Computed values

TlHgF3 in Pm-3m; SevenNet-l3i5 (machine-learned potential); longitudinal speed of sound in a polycrystal: 3.080 km/s; transverse speed of sound in a polycrystal: 1.119 km/s; elastic Debye temperature: 140.2 K
CuInNi2 in Pmmn; r2SCAN; density of states within about 0.2 eV of the Fermi level: 0.452 states/eV per atom
AlCu3Pt4 in I4/mmm, -1% biaxial strain in the (001) plane; EAM (force field) (remark: doubtful: it relaxed to a cell whose proportions differ from the given one's by over 8%); energy relative to the unstrained cell: 1.303 meV/atom; mean in-plane stress, positive in tension: -1.586 GPa
Sc2TiAs3 in I4/mmm; PBEsol; volume: 19 Å³ per atom
C10H9IN2O in P-1; MS-B86bl (remark: doubtful: it includes the strain energy of another functional's geometry); formation energy: 0.0 eV per atom
Ga4B3N6As in R3m; r2SCAN; density: 5.453 g/cm³; mean distance to the nearest neighbour: 1.743 Å; lattice constant a: 3.071 Å; lattice constant c: 52.60 Å; mean distance from the As site to its 3 nearest neighbours: 1.962 Å
FePt3 in I4/mmm; LDA (remark: not the ground state); density of states within about 0.4 eV of the Fermi level: 1.232 states/eV per atom; largest spin moment on one atom: 2.965 μB; magnetocrystalline anisotropy (positive for an easy axis): 0.410 meV/atom; magnetocrystalline anisotropy per volume (positive for an easy axis): 4.695 MJ/m³; orbital moment of the most magnetic element: 0.092 μB; vs observed: FePt3 (Pm-3m): ordered moment = 3.3 μB (for Fe, neutron diffraction); FePt3 (chemically disordered, Fm-3m): magnetic anisotropy constant = 0.006 MJ/m³ (film, uniaxial Ku, disordered by ion irradiation)
CaGeLi2Se4 in I-42m; PBEsol; elastic constant C13: 28.55 GPa; elastic constant C33: 50.96 GPa; elastic constant C44: 17.92 GPa; Poisson's ratio (Hill average): 0.305; longitudinal speed of sound in a polycrystal: 3.824 km/s; transverse speed of sound in a polycrystal: 2.025 km/s
BiKSr in P4/nmm; AM05; calculated band gap: 0.7 eV
As2In3Sb in Immm, +3% biaxial strain in the (001) plane; r²SCAN+SOC; density of states within about 0.2 eV of the Fermi level: 0.552 states/eV per atom
Ba2F12HfZr in C222; HSE06+BSE; binding energy of the lowest direct exciton: 2.469 eV; energy of the lowest bright exciton: 7.350 eV; refractive index at 589 nm with excitons: 1.624
Al2O7Ti2 in C2/m; SCAN (remark: doubtful: it includes the strain energy of another functional's geometry); formation energy: -3.3 eV per atom
Cl2HgO2Pb2 in C2/m; LDA; median energy of the optical transitions: 5.823 eV
CGaMo2 MAX phase; r2SCAN; volume: 13 Å³ per atom
Bi2CaO6Ti in R3; AM05 (remark: doubtful); hole mass (harmonic mean over directions): 2.938 m_e
Co5Ni3Pt2 in P3m1; PBEsol; volume: 12 Å³ per atom